First-principles data

crystal & symmetry & system & measured & method & remark & result \\
\hline
Ga₂Mn & No. 123 & - & - & DFT-LDA & without LO-TO splitting & highest zone-center phonon 324 cm⁻¹ \\
WV₆Ge & No. 200 & - & - & r²SCAN+SOC & - & formation energy -0.2 eV per atom \\
Ga₂Mn₄VTa & No. 139 & - & - & r2SCAN meta-GGA & doubtful & density of states within about 0.2 eV of the Fermi level 0.390 states/eV per atom; spin polarisation near the Fermi level 36.71 %; largest spin moment on one atom 3.109 μB \\
InCu₂Rh & No. 123 & - & - & DFT-LDA & - & density of states within about 0.2 eV of the Fermi level 0.239 states/eV per atom; mean Fermi velocity 6.670 10⁵ m/s \\
Pd₃Mg₂Sb & No. 164 & biaxially strained by +2.4% in the (0001) plane, cell otherwise fixed & - & HSE06 hybrid DFT & - & density of states within about 0.2 eV of the Fermi level 0.309 states/eV per atom; mean in-plane stress, positive in tension 5.186 GPa \\
Y₂La₃Mg & No. 123 & - & - & DFT (PBEsol) & - & lattice constant a 3.648 Å; lattice constant c 14.39 Å; density 5.367 g/cm³; mean distance to the nearest neighbour 3.484 Å; shortest distance from Mg to its first shell of neighbours 3.408 Å; longest distance from Mg to its first shell of neighbours 3.648 Å \\
Rb₄HCl₂Br & No. 10 & - & - & DFT (PBEsol) & - & elastic Debye temperature 164.1 K \\
BiAg₂In & No. 59 & - & - & r2SCAN meta-GGA & - & lowest optical phonon at the zone centre (negative if imaginary) 20.91 cm⁻¹ \\
LaAuOS & Cmme & - & - & DFT (PBEsol) & doubtful & static dielectric constant 21 \\
Al₃PAsSb & No. 20 & - & - & r2SCAN meta-GGA & - & hole mass (harmonic mean over directions) 0.331 m_e \\
Cs₆OTe₂ & No. 225 & - & - & HSE06 hybrid DFT & - & electron effective mass 0.33 electron masses \\
HgNa₂Cs₂As₂ & No. 166 & - & - & r2SCAN meta-GGA & - & formation energy -0.5 eV per atom \\
Al₄GaAsSb₄ & No. 160 & +1.5% (0001) biaxial strain & - & HISS & - & theoretical band gap 0.6 eV \\
RbPS₃ & No. 71 & - & - & HSE06 hybrid DFT & - & theoretical smallest direct gap 2.982 eV \\
FeCu2Ga4 & I4/mmm & - & - & r2SCAN meta-GGA & doubtful: a missing or small moment may come from starting with too little spin, or none & density 7.910 g/cm³ \\
NiFe₃Zr₈ & No. 89 & - & - & DFT (PBEsol) & - & volume 18 Å³ per atom \\
PbIr & No. 194 & - & - & HSE06 hybrid DFT & - & theoretical band gap 0.0 eV \\
ZnCd₄STe₄ & No. 160 & - & - & HSE06 hybrid DFT & - & theoretical smallest direct gap 1.171 eV \\
GaMg₂CuS₄ & No. 82 & - & - & HSE06 hybrid DFT & - & formation energy -1.1 eV per atom \\
InZnSr₄ & No. 123 & -1.2% [001] uniaxial strain & - & HSE06 hybrid DFT & - & lowest optical phonon at the zone centre (negative if imaginary) 35.69 cm⁻¹ \\
K₅H₄Cl & No. 71 & lattice fixed to that of Rb₅H₄Cl & - & SevenNet-0 (machine-learned potential) & without LO-TO splitting & highest zone-center phonon 492 cm⁻¹ \\
Ag₂RbK₃Sb₂ & No. 6 & - & - & HSE06 hybrid DFT & - & theoretical band gap 1.7 eV \\
Ga₂AsSb & No. 115 & +0.75% (001) biaxial strain & - & DFT (PBEsol) & - & volume 26 Å³ per atom \\
La₃NOS₂ & No. 12 & +2.25% [100]/[010] shear strain & - & SevenNet-l3i5+D3(BJ) (machine-learned potential) & - & energy relative to the unstrained cell 1.128 meV/atom; shear stress 0.741 GPa \\
GaHf₃ & No. 223 & - & - & DFT (PBEsol) & - & formation energy -0.2 eV per atom \\
VTi₂Si₃ & No. 38 & P = 4 GPa & - & PET-OMat-S (machine-learned potential) & without LO-TO splitting & highest zone-center phonon 407 cm⁻¹ \\
CaSrCs₂Cl₆ & No. 225 & - & - & HSE06 hybrid DFT & - & lowest optical phonon at the zone centre (negative if imaginary) -37.56 cm⁻¹ \\
TaHfN₂ & No. 141 & - & - & HSE06 hybrid DFT & - & volume 11 Å³ per atom \\
Cu₄Sc₄O₄SSe₃ & No. 99 & - & - & r2SCAN meta-GGA & - & lowest optical phonon at the zone centre (negative if imaginary) 39.32 cm⁻¹ \\
rock-salt TaC & - & - & volume = 11.04 Å³/atom (diffraction) & MS-PBEl & - & volume 11 Å³ per atom \\
HgCuAgGeSe₄ & No. 82 & +1% (100) biaxial strain & - & r2SCAN meta-GGA & - & lattice constant c 11.45 Å; density 6.322 g/cm³; mean distance to the nearest neighbour 2.472 Å; shortest distance from Ag to its first shell of neighbours 2.630 Å; longest distance from Ag to its first shell of neighbours 2.634 Å; strain normal to the (100) plane -1.362 % \\
V₄Nb₂ZrHfGe₄ & No. 107 & - & - & DFT (PBEsol) & - & bulk modulus 181 GPa \\